First-principles data

## NbI5 (P21/c, No. 14)
HSE06+D3(BJ) results
computed widest gap near the Fermi level: 1.384 eV
computed gap between filled and empty levels: 1.384 eV
lab value: NbI5 (phase not stated): band gap = 1.0 eV

## MgCd2Se3 (C2/m), Tl substituting for Cd (site 1 of 3), 1 in 12
optPBE-vdW results
remark: doubtful
computed widest gap near the Fermi level: 0.487 eV

## ordered In0.1Al0.9Sb (P1, No. 1)
SCAN+rVV10 results
computed widest gap near the Fermi level: 1.222 eV
computed gap between filled and empty levels: 1.222 eV

## BiSb5Se6Te3 (P1, No. 1), neutral vacancy on the tellurium sublattice (V(Te)) (next to 1 Bi and 5 Sb), 30-atom cell
HSE06+D3(BJ) results
computed widest gap near the Fermi level: 0.853 eV
computed gap between filled and empty levels: 0.853 eV

## NiC2N2S2 (C2/m), neutral N-on-S antisite, 42-atom cell
HSE06 results
computed widest gap near the Fermi level: 1.596 eV
computed gap between filled and empty levels: 1.102 eV
net spin moment of the cell: 11 μB
largest spin moment on one atom: 1.616 μB
lab value: undoped NiC2N2S2 (C2/m): band gap = 2.5 eV (powder, diffuse reflectance)

## Rb2LiInF6 (Fm-3m, No. 225), thallium at the rubidium position (Tl(Rb)), 1 in 8
PBEsol results
computed widest gap near the Fermi level: 4.673 eV
computed gap between filled and empty levels: 4.673 eV

## Ca3Lu4O9 (R3, No. 146), neutral vacancy on the lutetium sublattice (V(Lu)) (site 4 of 4), 32-atom cell
r²SCAN results
computed widest gap near the Fermi level: 4.000 eV
computed gap between filled and empty levels: 0.022 eV

## CdGeTeO6 (P312, No. 149), neutral vacancy on the oxygen sublattice (V(O)), 27-atom cell
LDA results
computed widest gap near the Fermi level: 1.519 eV
computed gap between filled and empty levels: 1.519 eV

## ordered In0.4Ga0.6P0.8As0.2 (Cm, No. 8)
PBEsol results
computed widest gap near the Fermi level: 0.766 eV
computed gap between filled and empty levels: 0.766 eV

## PbCdSeTe (P1)
HSE06 results
computed widest gap near the Fermi level: 0.840 eV
computed gap between filled and empty levels: 0.840 eV

## RbAsO2 (Pbcm, No. 57), neutral interstitial lithium atom (Li(i)), 32-atom cell
PBEsol results
computed widest gap near the Fermi level: 2.984 eV
computed gap between filled and empty levels: 0.144 eV

## chalcopyrite AgAlS2, rhenium at the silver position (Re(Ag)), 1 in 8
HSE06 results
remark: doubtful: a hybrid seldom loses a moment, so this one has probably kept a false state from its start
computed widest gap near the Fermi level: 1.387 eV
computed gap between filled and empty levels: 0.000 eV
net spin moment of the cell: 0.000 μB
largest spin moment on one atom: 0.000 μB
lab value: AgAlS2 (I-42d): band gap = 3.19 eV (the energy of the direct band-edge exciton, at 300 K, by thermoreflectance spectroscopy, on a single crystal)